Simulation summary

formula & space group & system & method & remark & result & experimental value \\
\hline
Fr2CuAgO4 & Amm2 & - & PBEsol+U & doubtful & static k value 7.7 & - \\
W2VC2Si & Amm2 & - & GGA-PBEsol & - & D(E) averaged from about 0.2 eV below to about 0.2 eV above E_F 0.511 states/eV per atom; G_Hill 116.1 GPa; Hill-averaged Young's modulus 304.9 GPa; direction-averaged Drude plasma frequency 3.064 eV; product of resistivity and electron mean free path, averaged over directions 17.21 10⁻¹⁶ Ω m²; ν_VRH 0.313 & - \\
trirutile-type magnesium ditantalate & - & uniaxial strain ∥ [110]: +1.6% & rMS-RPBEl & - & computed energy gap 2.98 eV & unstrained MgTa2O6 (P42/mnm): band gap = 4.28 eV (absorption edge in optical transmission) \\
PtSbTe & Pmn21 & - & PET-OMat-S (machine-learned potential) & - & volume per atom 25.5 Å^3/atom & - \\
FeGe3La & I4mm & - & HSE & - & D(E) averaged from about 0.2 eV below to about 0.2 eV above E_F 0.330 states/eV per atom & - \\
Hf2S2SeTe & P3m1 & - & GGA-PBEsol & doubtful: it includes the strain energy of another functional's geometry & E_f -1.32 eV per atom & - \\
PtRu2W & P4/mmm & - & SevenNet-0 (machine-learned potential) & without LO-TO splitting & highest-frequency Γ mode without LO–TO splitting 132 1/cm & - \\
Zn2SSe & R3m & - & Stillinger-Weber (force field) & - & volume per atom 21.4 Å^3/atom & - \\
SiTi2 & P-62m & - & DFT-LDA & - & D(E) averaged from about 0.2 eV below to about 0.2 eV above E_F 0.605 states/eV per atom & - \\
AsNb3P3Ta & Cm & - & PET-OMat-S (machine-learned potential) & - & G_Hill 102.0 GPa; Hill-averaged Young's modulus 257.9 GPa; highest phonon frequency at q = 0 for the cell used in the calculation 387.4 1/cm; mixing enthalpy with respect to Cm Nb4AsP3 and Cm Ta4AsP3 1.221 meV/atom; ν_VRH 0.265; isotropic aggregate V_P 6.358 km/s & - \\
Ca4SSe7Si2 & Pm & - & HSE & - & computed energy gap 3.38 eV & - \\
GeHfV & P4/nmm & - & HSE12 & - & computed energy gap 0.00 eV & - \\